First-principles data

crystal  space group  case  theory  remark  result  experiment
Sr2CoGaO5  Cc, No. 9  -  r2SCAN  -  density 5.28 g/cm^3; E_hull (compound itself excluded from the hull) 17 meV atom⁻¹; cohesive energy (E_coh) 5.17 eV atom⁻¹  -
O'3-sodium nickel oxide  -  -  r²SCAN+rVV10  the magnetic order is undecided  net spin moment 0.25 μB per atom  -
Cs2Ta3I6Cl3  R-3, No. 148  -  rev-vdW-DF2  the crystal is unstable  ΔE for release of solid I 0.52 eV per I atom  -
Ni3Sb4O6F6  I-43m, No. 217  -  r2SCAN  -  formation enthalpy -1.84 eV atom⁻¹  -
Ag5Pb2O6  P3, No. 143  -  r2SCAN  -  formation enthalpy -0.46 eV atom⁻¹  -
K2Al2As2O7  P-3m1, No. 164  -  r²SCAN+rVV10  -  bulk modulus 63 GPa  -
FeAl3O6  R3  -  PBEsol  -  average volume per atom 8.9 A^3/atom  -
RbSr2InBr6  Pmn21, No. 31  -  r²SCAN+rVV10  -  average volume per atom 36.1 A^3/atom  -
sodium lanthanum sulfide  R3m, No. 160  -  G0W0 from r²SCAN  -  theoretical minimum direct gap minus fundamental gap from G0W0, excluding exciton binding 0.32 eV  -
Lu3Cu4Ge4  Immm, No. 71  -  r2SCAN  -  average volume per atom 16.7 A^3/atom  -
Au2P5  C2/m  -  r2SCAN  -  optical dielectric constant calculated with r2SCAN 15.78  -
Cu(AsF6)F  Imma  u: 1.0, j: 0.1, double counting: following, kelvin: 600  PBEsol+DMFT at 600 K with U = 1 eV, J = 0.1 eV and no U on the anions  -  magnetic-ion contribution to the states at the poorer edge of the DMFT gap (0 if there is no gap or a wide band sets it) 0.0 %  -
TiCl2F2  C2/m, No. 12  -  r²SCAN+rVV10  -  average volume per atom 19.6 A^3/atom  -
ZnNH  Cc  -  r2SCAN  -  density 4.27 g/cm^3; E_hull (compound itself excluded from the hull) 44 meV atom⁻¹  -
Ba3ZnTa2O9  P-3m1  -  HSE06  -  theoretical VBM–CBM gap 5.03 eV  -
NiAu2Zn  P4/mmm  -  r2SCAN  -  net spin moment 0.00 μB per atom  -
NaSiBO4  I-4, No. 82  -  PBE  -  net spin moment 0.00 μB per atom  -
U7Si2As  Aea2  -  r2SCAN  -  formation enthalpy -0.34 eV atom⁻¹  -
Ca2CoSi2O7  P-421m  -  r²SCAN+U  -  average volume per atom 12.8 A^3/atom  volume = 12.80 Å³/atom (diffraction)
MnCrO3(OH)  Pm, No. 6  -  r2SCAN  -  bulk modulus 195 GPa  -
Tl2HgO2  C2/m, No. 12  -  HSE06  -  theoretical VBM–CBM gap 1.75 eV  -
La6UO12  R-3  -  r2SCAN  -  formation enthalpy -3.73 eV atom⁻¹  -
BeP2O6  P43212  -  DD-r²SCANH  -  E_g^dir − E_g (DD-r2SCANH) 0.00 eV  -
NiAlBO4  Imma, No. 74  -  r²SCAN+U  -  average volume per atom 7.8 A^3/atom  -
Fe2RuRh  Fm-3m, No. 225  -  r2SCAN  -  largest atomic magnetic moment 3.40 Bohr magnetons; μ_0M 1.96 T; magnitude of the spin polarisation of the Fermi-level density of states 59 %; lowest energy among non-FM spin configurations, referenced to FM 20 meV per magnetic atom  -
LuBiGeWO8  I-4, No. 82  -  HSE06  -  formation enthalpy -2.17 eV atom⁻¹  -
CsScCl3  P63/mmc, No. 194  -  HSE06  -  theoretical VBM–CBM gap 0.00 eV  -
Au2O3  Fdd2  -  HSE06  -  net spin moment 0.00 μB per atom  -
rutile lead dioxide  -  -  r2SCAN  -  formation enthalpy -0.96 eV atom⁻¹  formation enthalpy = -277 kJ/mol (rutile, 298 K)
LiCuBe4  P63mc, No. 186  -  r2SCAN  -  net spin moment 0.00 μB per atom  -
CsUO3I  Cmcm, No. 63  -  r2SCAN  -  average volume per atom 26.9 A^3/atom  -
CsPrCdTe3  Cmcm, No. 63  -  HSE06  4f levels left out  theoretical smallest direct gap 2.22 eV  -